{"formula": "KB4CN3", "sg": "P6_3/mmc, hexagonal", "xc": "r²SCAN", "theoretical electronic band gap [eV]": 1.97}
{"formula": "tantalum silicide Ta5Si8", "sg": "I4/mcm, tetragonal", "xc": "r²SCAN", "formation energy [eV per atom]": -0.20}
{"formula": "Y-Pd compound Y2Pd", "sg": "Pnma, orthorhombic", "xc": "r²SCAN", "compression modulus [GPa]": 64}
{"formula": "Pt-Au-Zn compound Pt5Au3Zn4", "sg": "P2/m, monoclinic", "xc": "r²SCAN", "net spin moment [μ_B/atom]": 0.00}
{"formula": "rhombohedral BTO", "xc": "r²SCAN", "formation energy [eV per atom]": -3.41, "expt.": "BaTiO3 (P4mm): formation enthalpy -1660 kJ/mol (298 K, Barin's thermochemical tables)"}
{"formula": "Na5WSbSe2S6", "sg": "Pm", "xc": "r²SCAN", "net spin moment [μ_B/atom]": 0.00}
{"formula": "La-Rh-Al compound LaRhAl2", "sg": "Cmcm, orthorhombic", "xc": "r²SCAN", "shear modulus [GPa]": 37, "E [GPa]": 97}
{"formula": "HfAl2Ga3La3O14", "sg": "P321, trigonal", "xc": "r²SCAN", "shear modulus [GPa]": 52, "E [GPa]": 137}
{"formula": "Ni2Ca3Ge2Se3", "sg": "I4/mmm, tetragonal", "xc": "r2SCAN+rVV10", "net spin moment [μ_B/atom]": 0.00}
{"formula": "RuTeS", "sg": "Pca2_1, orthorhombic", "xc": "r2SCAN+rVV10", "theoretical density [g/cc]": 7.86, "atomisation energy per atom [eV per atom]": 4.59}
{"formula": "barium neodymium cadmium hydride Ba2Nd2Cd2H", "sg": "I-4, tetragonal", "xc": "r2SCAN+rVV10", "theoretical density [g/cc]": 5.86, "formation energy with respect to competing phases [meV per atom]": 48, "Fermi-level density of states [per eV per atom]": 0.81}
{"formula": "silver platinum fluoride Ag7PtF4", "sg": "P3m1, trigonal", "case": "without spin polarization", "xc": "r²SCAN", "theoretical density [g/cc]": 9.67, "atomisation energy per atom [eV per atom]": 3.17, "Fermi-level density of states [per eV per atom]": 0.182}
{"formula": "Hf4Mo4C7N", "sg": "P63mc", "case": "interstitial H", "xc": "r²SCAN", "H binding energy (one added atom) [eV]": -1.95, "ΔV_rel(H_i) [Å^3]": 2.9, "change in the cell's net magnetic moment due to a single hydrogen interstitial [μB]": 0.00}
{"formula": "magnesium beryllium selenide MgBeSe2", "sg": "Pna2_1, orthorhombic", "xc": "the study of doping limits (r2SCAN+rVV10, against HSE06's band edges)", "p-type Fermi-level pinning energy above the valence-band maximum [eV]": -0.16, "n-type dopability limit below the conduction-band minimum (CBM) [eV]": 0.95}
{"formula": "cesium scandium sulfide CsScS2", "sg": "C2/c, monoclinic", "xc": "HSE06", "theoretical lowest direct bandgap [eV]": 3.83, "theoretical fundamental gap including spin–orbit effects [eV]": 3.82}
{"formula": "Ni3Rh2Pt4Ag2", "sg": "R-3m", "xc": "r²SCAN", "theoretical electronic band gap [eV]": 0.00}